Calculated properties

Within DFT (r2SCAN), Ir4Pt6Ni2CuAu3 [P1] (at 1.5 GPa) is found to have a lattice parameter a of 4.727 Å, a unit cell dimension b of 5.480 Å, a lattice parameter c of 9.926 Å, a ρ of 19.30 g/cm^3, a mean nearest-neighbour (NN) spacing of 2.636 Å and a shortest Pt nearest-neighbour distance of 2.621 Å. Within hybrid DFT (HSE06), NaLiPb2S3 [Cm] is found to have an E_f of -0.86 eV per atom. Within PET-OMAD-S (machine-learned potential), ZrPd2Al [P63/mmc] is found to have a c44 of 41.62 GPa, a polycrystalline Poisson's ratio ν (Hill average) of 0.341, a longitudinal wave velocity of the polycrystalline aggregate of 5.109 km/s, a polycrystalline shear wave velocity of 2.508 km/s and a θD from the mean sound velocity of 327.7 K. Experiment gives ZrPd2Al (Fm-3m) a Debye temperature of 189 K (polycrystal, calorimetric, T³ term of the low-temperature heat capacity). Ag3Pd5 [Cm] was studied in DFT (r2SCAN), where its V/N equals 15.7 Å³/atom. Hf3VS8 [R-3m] was studied in HSE06+D3(BJ) (remark: doubtful), where its net spin moment equals 0.08 μB per atom. Within DFT (PBEsol), Pt3Ni3Mg2 [Pmmm] is found to have a frequency of the lowest Γ-point optical mode (negative values denote imaginary frequencies) of 81.48 1/cm. TiZnMg2 [P4/mmm] was studied in DFT (PBEsol), where its calculated bandgap energy equals 0.00 eV. Within hybrid DFT (HSE06), BaNiTe2O8 [R-3] (collinear up-up-down state) is found to have a calculated bandgap energy of 2.45 eV. WTiTe4 [Cm] was studied in rVV10, where its E_f equals -0.22 eV per atom. Within OFR2, La2Ag4Al3Si [P-4m2] (remark: doubtful) is found to have a DOS near EF (about ±0.2 eV) of 0.595 states/eV per atom. V5Ge3 [P6_3/mcm] (+1% strain applied along the [1-100] axis) was studied in DFT (r2SCAN) (remark: doubtful), where its V/N equals 14.2 Å³/atom. Experimentally, unstrained V5Ge3 (P63/mcm) has a volume of 14.23 Å³/atom (diffraction). Zn5MnPt6 [Immm] was studied in r2SCAN+rVV10 (remark: not the ground state), where its DOS near EF (about ±0.4 eV) equals 0.230 states/eV per atom, its spin polarization ratio near the Fermi energy equals -2.16 % and its max. atomic spin moment ms equals 4.144 μB. C6Br4O6Ru2 [C2/m] was studied in CHGNet 0.3.0+D3(BJ) (machine-learned potential), where its V/N equals 19.3 Å³/atom. Within DFT (PBEsol), Cd2Zn3Se5 [I-4m2] is found to have a V/N of 24.5 Å³/atom. Within DFT (r2SCAN), Li2BeSnSe4 [I-4] (at 1 GPa) is found to have a V/N of 22.5 Å³/atom. CdS [R3m] (+3% strain applied along the [1-100] axis) was studied in sX-LDA, where its calculated bandgap energy equals 1.66 eV. Experimentally, unstrained CdS (phase not stated) has a band gap of 2.43 eV (298 K, direct, bulk value).